compound; symmetry; method; remark; result; measured
HfMnGe; P-62m, hexagonal; r²SCAN; -; net moment 0.9 μB per atom; -
Hf5Zn4; I4/mmm, tetragonal; r²SCAN; -; volume 18 Å³ per atom; -
Mn2Au3Sb3; P63cm, hexagonal; r²SCAN+rVV10; -; volume 23 Å³ per atom; -
Cd3Sb2S; P-6m2, hexagonal; rev-vdW-DF2; -; net moment 0.0 μB per atom; -
CrGe4; I4/mmm, tetragonal; r²SCAN; -; volume 18 Å³ per atom; -
Zr6AlGe; Fm-3m, cubic; r²SCAN; -; net moment 0.0 μB per atom; -
Ca13Zr6O18; R-3; r²SCAN; -; "density 4.52 g/cm³; cohesive energy 6.00 eV/atom"; -
Mg2RuIn2; Pn-3m, cubic; r²SCAN; -; volume 23 Å³ per atom; -
TbInSiO5; Pbca, orthorhombic; r²SCAN; -; volume 12 Å³ per atom; -
Tl2CO3; P21/m; the learned potential PET-MAD, at its own relaxed structure and not DFT's; -; "volume in a learned potential, at its own relaxed structure 18.60 Å³ per atom; formation energy in a learned potential, at its own relaxed structures -1.219 eV per atom; energy above rivals in a learned potential, at its own relaxed structures 13 meV per atom"; Tl2CO3 (C2/m): formation enthalpy = -700 kJ/mol, or -1.209 eV/atom (298 K)
InTaF6; R-3; the RPA on formation and cohesion (on r²SCAN's orbitals); from fcc In; formation energy by the RPA -2.98 eV per atom; -
Mn2RhSi; I-4m2, tetragonal; r²SCAN; -; net moment 0.0 μB per atom; -
V2Fe2C3; C2/m; r²SCAN; -; "density 6.29 g/cm³; energy above competing phases 167 meV/atom; cohesive energy 6.11 eV/atom; states at Fermi level 0.34 per eV per atom"; -
Ti3PtP2; Pm, monoclinic; r²SCAN+rVV10; -; "density 7.11 g/cm³; energy above competing phases 69 meV/atom; cohesive energy 5.83 eV/atom; states at Fermi level 0.58 per eV per atom"; -
TcAg2Zn; P-3m1; r²SCAN; -; volume 16 Å³ per atom; -
NbSn2; I4/mcm, tetragonal; r²SCAN+rVV10; -; net moment 0.0 μB per atom; -
YSbSe4; P21/m, monoclinic; r²SCAN+rVV10; -; energy of formation -1.0 eV per atom; -
CsCl-type cesium auride; Pm-3m, cubic; QSGW with the vertex; -; "band gap by QSGW with the vertex 2.82 eV; least direct gap by QSGW with the vertex 3.50 eV"; optical gap = 2.6 eV (CsCl type, 298 K)
La2Ni2Se5; Cmc21; r²SCAN+rVV10; -; theoretical least direct gap 0.29 eV; -
NiRhAs; P4/nmm, tetragonal; r²SCAN; -; relative energy of the half-Heusler form 86 meV per atom; -
InAlSn3N4; P3m1, trigonal; r²SCAN+rVV10; -; energy of formation -0.3 eV per atom; -
Ti2SeS2; P21, monoclinic; r²SCAN+rVV10; -; "density 4.36 g/cm³; energy above competing phases -6 meV/atom; cohesive energy 5.32 eV/atom; states at Fermi level 0.45 per eV per atom"; -
xenotime yttrium phosphate; I41/amd, tetragonal; r²SCAN+rVV10; -; volume 12 Å³ per atom; volume = 11.87 Å³/atom (diffraction)
Ca4SiO2; I4/mmm, tetragonal; r²SCAN; the magnetic order is undecided; net moment 0.0 μB per atom; -
Ca4Cu3TiO9; Ima2; r²SCAN+U; -; "shear modulus 60 GPa; Young's modulus 154 GPa"; -
TlCd2AuS4; I4/m, tetragonal; r²SCANh; -; energy of formation -0.5 eV per atom; -
LaCoNiIr3; P-6m2, hexagonal; r²SCAN; -; theoretical band gap 0.0 eV; -
RbBaNbO4; P212121, orthorhombic; r²SCAN; -; volume 19 Å³ per atom; -
RbSrSnNbO6; F-43m, cubic; r²SCAN; -; energy of formation -2.6 eV per atom; -
Mg2PdPt; I4/mmm, tetragonal; r²SCAN; -; volume 16 Å³ per atom; -
In5BiSe; P6/mmm, hexagonal; r²SCAN+rVV10; -; net moment 0.0 μB per atom; -
MgSi5; P31m, trigonal; r²SCAN; -; net moment 0.0 μB per atom; -